Calculated properties

According to PBEsol, Ru: the Ru(0001) surface with 1 C and 1 O added, structure 1f25cf has an E − E_initial of -1.15 eV.
At the r²SCAN level, SbZr2 [No. 139] shows a net magnetization of 0.0 Bohr magnetons per atom.
According to r²SCAN, As2BaSi [No. 15] has an E_f of -0.8 eV per atom.
According to r²SCAN, the (103) surface of Ce2N2Te [I4/mmm] has a γ_surf of 0.8 J/m².
According to r²SCAN, HPdY [No. 63] (without spin polarization) has a volume of 15 Å³/atom.
At the PBE level, CsLuTh3As5 [R3m] shows a calculated energy gap of 0.0 eV.
At the r²SCAN level, FeSi-type GeRh shows a volume of 15 Å³/atom. In the lab, GeRh (Pnma) shows a volume of 15.01 Å³/atom (diffraction).
At the r²SCAN level, AcBRh3 [No. 221] shows a volume of 16 Å³/atom.
According to r²SCAN, C3Sn2Ti4 [No. 164] has an E_f of -0.7 eV per atom.
According to r²SCAN+rVV10, the (100) surface of demicheleite-(Cl) (BiSCl) [Pnma] has an ionization potential (IP) of 7.2 eV.
According to r²SCAN, AsPPd [No. 198] has a net magnetization of 0.0 Bohr magnetons per atom.
According to r²SCAN, Al2TeO6 [P42/mnm] has a volume of 10 Å³/atom.
At the r²SCAN level, a (0001)-oriented surface of Ac4As2KTe3 [No. 166] shows an E_vac − E_F of 1.2 eV.
According to r²SCAN, CuHfPd2 [No. 123] has an E_f of -0.5 eV per atom.
At the learned potential, on a structure that it relaxed and DFT didn't level, the (112) surface of ZrCuGe2 [P4/nmm] shows an E_ads(H) (MLIP relaxation and energy) of -0.59 eV.
At the r²SCAN+rVV10 level, Se2TlZr [No. 164] shows a volumetric mass density of 7.39 g/cm3, an energy of cohesion of 4.65 eV per atom and a D(E_F) of 0.393 per eV per atom.